Calculated properties

crystal & symmetry & case & theory & volume [Å³ per atom] & experimental value \\
\hline
Cu4NH & P-43m & -1.2% biaxial strain in the (001) plane & PET-OMat-S (machine-learned potential) & 10.9 & - \\
CaLaTi2O6 & Fm-3m & at 3 GPa & PBE+U+SOC & 11.9 & - \\
Ge6O & P-31c & - & DFT-PBEsol & 16.6 & - \\
Gd2O3 & Ia-3 & - & rigid-ion Morse (force field) & 15.8 & volume 15.70 Å³/atom (diffraction) \\
NaMg14V & P-6m2 & +1.6% biaxial strain in the (0001) plane & DFT-PBEsol & 22.8 & - \\
ordered Ge0.5Sn0.5O & P4mm & - & PET-OMat-S (machine-learned potential) & 16.5 & - \\
ordered GaAs0.25P0.75 & P-43m & - & PET-MAD-S 1.6 (machine-learned potential) & 20.9 & - \\
HfZr2Al & Fm-3m & - & DFT-PBE & 20.9 & - \\
VPtTe4 & P-3m1 & - & PET-OMat-S (machine-learned potential) & 26.5 & - \\
ordered Ga0.75Al0.25P & Amm2 & at 4.5 GPa & PBE+D3 & 19.6 & - \\
ordered W0.75Mo0.25S0.75Se1.25 & P3m1 & -2% uniaxial strain along [11-20] & SevenNet-l3i5+D3(BJ) (machine-learned potential) & 18.8 & - \\
Cu6TeSe5 & P3m1 & +2% biaxial strain in the (0001) plane & PET-MAD-S 1.6 (machine-learned potential) & 21.1 & - \\
Lu3Co6Ni2Ga & P6_3/mmc & - & DFT-PBE & 14.3 & - \\
stannite Cu2HgSiTe4 & - & - & MACE-MPA-0 (machine-learned potential) & 29.1 & - \\
BaSrTi2O6 & P4/mmm & -2.4% uniaxial strain along [100] & DFT-r2SCAN & 12.2 & - \\
ordered PbZr0.5Ti0.5O3 & P2_1/c & - & SevenNet-0+D3(BJ) (machine-learned potential) & 13.3 & - \\
rhombohedral BiFeO3 & R3c & +1.5% biaxial strain in the (0001) plane & DFT-PBEsol & 12.3 & unstrained BiFeO3 (R3c): volume 12.36 Å³/atom (296 K, diffraction) \\
RbFeRhF6 & Imma & - & PBE+U & 16.4 & - \\
Zn4InAlO7 & P6_3/mmc & - & SevenNet-l3i5 (machine-learned potential) & 12.0 & - \\
Ta2NbP3 & Amm2 & - & DFT-PBEsol & 15.5 & - \\
Si6C5Ge & Cm & at 8 GPa & DFT-PBE & 11.5 & - \\
ordered SrTi0.5Zr0.5Se3 & P4/mmm & - & DFT-PBEsol & 26.1 & - \\
TiRuIr2O8 & Pmmm & -1% biaxial strain in the (001) plane & DFT-PBE & 10.6 & - \\
ordered InP0.5As0.5 & Pm & - & DFT-PBEsol & 26.6 & - \\